DFT-r2SCAN run on CdSnSb2 (P3m1, no. 156), +1% axial strain in the [0001] direction finished: density of states within about 0.2 eV of the Fermi energy = 0.226 states/eV per atom, energy difference ΔE with respect to the unstrained lattice = 0.607 meV per atom, uniaxial tensile stress (negative in compression) = 0.614 GPa
DFT-PBE run on Re3SSe4Te (Cm, no. 8) finished: density of states within about 0.2 eV of the Fermi energy = 0.408 states/eV per atom
DFT-r2SCAN run on LiPt7 (Fm-3m, no. 225), +1.6% uniaxial deformation along [110], cell otherwise fixed finished: density of states within about 0.2 eV of the Fermi energy = 1.097 states/eV per atom, energy difference ΔE with respect to the unstrained lattice = 3.954 meV per atom, uniaxial tensile stress (negative in compression) = 5.250 GPa
DFT-r2SCAN run on C15 CaPd2 (Fd-3m) finished: density of states within about 0.2 eV of the Fermi energy = 0.505 states/eV per atom, melting point = 1506 K [experiment: melting point = 1573 K]
rev-vdW-DF2 run on Cd4SnSeTe4 (P4mm, no. 99), cell parameters taken from Pb4SnSeTe4 (remark: doubtful) finished: density of states within about 0.2 eV of the Fermi energy = 0.475 states/eV per atom
WC run on CrMoN2 (R-3m, no. 166) (remark: not the ground state) finished: density of states within about 0.2 eV of the Fermi energy = 0.628 states/eV per atom, ⟨vF⟩ = 3.683 10⁵ m/s, spin polarisation near the Fermi level = 37.52 %, largest local spin magnetic moment μ_spin = 2.409 μ_B
DFT-PBE run on PtGe2 (Pnnm), -0.5% biaxial strain in the (100) plane finished: density of states within about 0.2 eV of the Fermi energy = 0.355 states/eV per atom, energy difference ΔE with respect to the unstrained lattice = 0.441 meV per atom, ⟨σ∥⟩ (tension positive) = -0.775 GPa
DFT-PBE run on TiNbCo4Al2 (P-4m2, no. 115), +1% (001) biaxial strain, out-of-plane dimension fixed (remark: doubtful: the average over energy may be far from the value at the Fermi level itself, and can even change the other way) finished: density of states within about 0.2 eV of the Fermi energy = 0.929 states/eV per atom
DFT-PBE run on Co3NiGeSi3 (R3, no. 146), +1.5% shear deformation between [11-20] and [1-100] finished: density of states within about 0.2 eV of the Fermi energy = 0.400 states/eV per atom
DFT-r2SCAN run on purple plague (AuAl2) (Fm-3m) finished: density of states within about 0.2 eV of the Fermi energy = 0.290 states/eV per atom, ⟨vF⟩ = 11.35 10⁵ m/s
DFT-PBE run on hexagonal BaVSe3, under biaxial strain of +1.5% in the (0001) plane finished: density of states within about 0.2 eV of the Fermi energy = 0.791 states/eV per atom, spin polarisation near the Fermi level = 74.97 %, largest local spin magnetic moment μ_spin = 1.069 μ_B, energy difference ΔE with respect to the unstrained lattice = 2.602 meV per atom, ⟨σ∥⟩ (tension positive) = 1.124 GPa
AM05 run on Zn3PAs (Cmme, no. 67) finished: density of states within about 0.2 eV of the Fermi energy = 0.191 states/eV per atom
DFT-PBEsol run on Sn4Ge3C3 (Imm2) finished: density of states within about 0.2 eV of the Fermi energy = 0.251 states/eV per atom
DFT-r2SCAN run on Hf4Cr2BN (P-3m1, no. 164) finished: density of states within about 0.2 eV of the Fermi energy = 0.772 states/eV per atom, spin polarisation near the Fermi level = 6.75 %, largest local spin magnetic moment μ_spin = 3.042 μ_B
DFT-r2SCAN run on W7Mo (P-4m2) finished: density of states within about 0.2 eV of the Fermi energy = 0.350 states/eV per atom
DFT-PBE run on Ti3Co3Ge2Si (P-6, no. 174) finished: density of states within about 0.2 eV of the Fermi energy = 0.763 states/eV per atom